{"compound": "TlNi3ScHf3Te8", "space_group": "P3m1", "method": "HSE06 hybrid DFT", "theoretical band gap [eV]": 0.8}
{"compound": "Ti9Sn4O26", "space_group": "C2/m", "system": "(401) surface", "method": "r2SCAN meta-GGA", "surface energy [J/m²]": 0.8}
{"compound": "NaLi2Ga9Sn3P12", "space_group": "P3m1, #156", "method": "r2SCAN+rVV10", "energy of formation [eV per atom]": -0.4}
{"compound": "KMn7O12", "space_group": "Im-3", "method": "r2SCAN meta-GGA", "shear modulus [GPa]": 92, "Young's modulus [GPa]": 241}
{"compound": "Ag3Cd3Ga11Te20", "space_group": "R3, #146", "system": "temperature: 300", "method": "r2SCAN+rVV10", "lattice thermal conductivity in its best direction at 300 K by the Boltzmann equation in r2SCAN [W/(m K)]": 0.42, "mean lattice thermal conductivity with one isotope of each element at 300 K by the Boltzmann equation in r2SCAN [W/(m K)]": 0.39, "share of the heat-carrying phonons' scattering that is by four-phonon collisions at 300 K by the Boltzmann equation in r2SCAN [%]": 18.9, "free path beyond which half of the heat is carried at 300 K by the Boltzmann equation in r2SCAN [nm]": 56.6, "lattice thermal conductivity along a at 300 K by the Boltzmann equation in r2SCAN [W/(m K)]": 0.38, "lattice thermal conductivity along b at 300 K by the Boltzmann equation in r2SCAN [W/(m K)]": 0.38}
{"compound": "kesterite Ag2ZnSiSe4", "method": "r2SCAN meta-GGA", "density [g/cm³]": 5.38, "energy above competing phases [meV/atom]": 6, "cohesive energy [eV/atom]": 3.22}
{"compound": "Ca2OBr2", "space_group": "P2_1/c, #14", "method": "r2SCAN meta-GGA", "theoretical band gap [eV]": 4.8}
{"compound": "YTiRuO6", "space_group": "P1, #1", "method": "r2SCAN meta-GGA", "volume [Å³ per atom]": 13}
{"compound": "Ba7Bi3O2", "space_group": "I4/mmm, #139", "method": "r2SCAN+rVV10", "density [g/cm³]": 6.44, "energy above competing phases [meV/atom]": 17, "cohesive energy [eV/atom]": 4.14, "states at Fermi level [per eV per atom]": 0.38}
{"compound": "RbKSi6As6", "space_group": "Pmc2_1, #26", "method": "DD-r2SCANH with spin-orbit coupling", "excess of the least direct gap over the band gap by DD-r2SCANH [eV]": 0.03}
{"compound": "CaWON2", "space_group": "P32", "method": "HSE06 hybrid DFT", "theoretical least direct gap [eV]": 2.26}
{"compound": "VCoB", "space_group": "P-62m", "method": "DFT (PBEsol)", "remark": "the magnetic order is undecided", "largest atomic moment [μB]": 0.44, "magnetisation [T]": 0.30, "size of the spin polarisation at Fermi level [%]": 5, "lead of parallel spins over the best other order [meV per magnetic atom]": 2}
{"compound": "ordered Sc0.125Al0.875N", "space_group": "P3m1, #156", "method": "r2SCAN, of the electrons alone, at long wavelengths", "birefringence": 0.029, "refractive index": 2.127}
{"compound": "Pt2TiO6", "space_group": "P-31m, #162", "system": "(10-12) surface", "method": "r2SCAN+U", "remark": "may be polar", "surface energy [J/m²]": 1.3}
{"compound": "Ca4TlPb3", "space_group": "P4/mmm, #123", "method": "r2SCAN meta-GGA", "width of the hyperbolic range of photon energy [eV]": 0.00, "chroma C*": 28, "lightness L*": 85, "redness a*": 2, "yellowness b*": 28, "least plasma energy over polarisations [eV]": 3.66}
{"compound": "CaZn3BiSb2Te", "space_group": "P-3m1, #164", "method": "r2SCAN meta-GGA", "energy of formation [eV per atom]": -0.5}
{"compound": "Co5Pt2", "space_group": "C2/m, #12", "system": "(111) surface", "method": "r2SCAN meta-GGA", "work function [eV]": 4.6}
{"compound": "ZnAlON", "space_group": "Pna2_1, #33", "method": "r2SCAN meta-GGA", "energy of formation [eV per atom]": -1.7}
{"compound": "In3O3N", "space_group": "R-3m, #166", "method": "r2SCAN meta-GGA", "bulk modulus [GPa]": 161}
{"compound": "LiGa2AsSe2", "space_group": "I-4m2, #119", "system": "temperature: 300", "method": "Boltzmann equation in the hybrid HSE06", "mean lattice thermal conductivity at 300 K by the Boltzmann equation in HSE06 [W/(m K)]": 17.66, "lattice thermal conductivity in its worst direction at 300 K by the Boltzmann equation in HSE06 [W/(m K)]": 7.71, "ratio of the best direction's lattice thermal conductivity to the worst's at 300 K by the Boltzmann equation in HSE06": 2.93, "mean width of the phonons, as a share of their frequency, at 300 K by the Boltzmann equation in HSE06 [%]": 0.83, "share of the lattice thermal conductivity that is tunnelling between modes at 300 K by the Boltzmann equation in HSE06 [%]": 0.36}
{"compound": "Fe2CoNi", "space_group": "Pmmm, #47", "system": "(110) surface", "method": "r2SCAN meta-GGA", "work function [eV]": 4.8}
{"compound": "VO (vanadium monoxide)", "space_group": "P6_3/mmc, #194", "method": "r2SCANh", "volume [Å³ per atom]": 10, "expt.": "VO (Fm-3m): volume 8.57 Å³/atom (diffraction)"}
{"compound": "TlHg3Cd3GeAs3Se12", "space_group": "R3, #146", "method": "r2SCAN+rVV10", "net moment [μB per atom]": 0.0}
{"compound": "Cs4PrDy2BiSeS7", "space_group": "R3m, #160", "method": "r2SCAN meta-GGA", "energy of formation [eV per atom]": -1.8}
{"compound": "ordered GeTe0.5Se0.5", "space_group": "R3m, #160", "system": "(10-17) surface", "method": "r2SCAN meta-GGA", "surface energy [J/m²]": 0.2}
{"compound": "MgAlNOF6", "space_group": "Imma", "method": "the Bethe-Salpeter equation for an X-ray absorption spectrum (on r2SCAN's bands)", "cross-section at the first peak of the N K edge by the Bethe-Salpeter equation [Mb]": 17.12}
{"compound": "HfTaC2", "space_group": "R-3m", "method": "G0W0@r2SCAN", "lifetime of electrons at 2 eV by G0W0 [fs]": 10.6, "inelastic mean free path of electrons at 2 eV by G0W0 [nm]": 8.5, "inelastic mean free path of electrons at 5 eV by G0W0 [nm]": 1.9, "lifetime of holes at 2 eV by G0W0 [fs]": 17.7, "inelastic mean free path of holes at 2 eV by G0W0 [nm]": 13.0}
{"compound": "Hf2Sb3", "space_group": "P4/nmm, #129", "method": "r2SCAN+rVV10", "shear modulus [GPa]": 47, "Young's modulus [GPa]": 121}
{"compound": "Ta5Se8", "space_group": "P-3m1, #164", "method": "r2SCAN, from the optical spectrum", "plasma energy of the free electrons [eV]": 2.58}
{"compound": "BaTa2O6 (barium metatantalate)", "space_group": "P4/mmm, #123", "method": "G0W0@r2SCAN (with r2SCAN's spin-orbit coupling added)", "theoretical least direct gap by G0W0 with spin-orbit coupling [eV]": 4.22, "theoretical excess of the least direct gap over the band gap by G0W0 with spin-orbit coupling [eV]": 0.34}
{"compound": "Si4B3O11N", "space_group": "P-6, #174", "method": "r2SCAN meta-GGA", "net moment [μB per atom]": 0.0}
{"compound": "ScMnPd2", "space_group": "P4/mmm, #123", "system": "(100) surface", "method": "r2SCAN meta-GGA", "surface energy [J/m²]": 1.4}